Simulation summary

Formula & Space group & Case & Method & Result & experimental value \\
\hline
hexagonal diamond Si & P6$_{3}$/mmc & -0.75% biaxial strain in the (0001) plane & CAM-B3LYP & cell volume per atom 20 A^3/atom & unstrained Si (Fd-3m): volume 20.02 Å³/atom (diffraction) \\
In2S3 & Imm2 & +2% uniaxial strain along [100] & r²SCAN & longest S bond length in the first coordination shell 2.526 Å; ⟨ε$_{⊥}$⟩ -0.554 % & - \\
NbWCN & Amm2 & - & r²SCAN & electronic density of states near the Fermi level (within about 0.2 eV) 0.110 states/eV per atom & - \\
AlGa$_{3}$In$_{3}$Sb$_{7}$ & R3m & - & PET-MAD-S 1.6 (machine-learned potential) & minimum optical phonon frequency ω$_{min}$ at the Γ point (imaginary modes negative) 22.33 1/cm; average lattice thermal conductivity at 300 K 11.18 W/m·K; κ$_{L}$ perpendicular to c at 300 K 12.16 W/m·K; lattice thermal conductivity parallel to c (300 K) 9.211 W/m·K; directionally averaged lattice thermal conductivity at 300 K without isotope scattering 11.28 W/m·K & - \\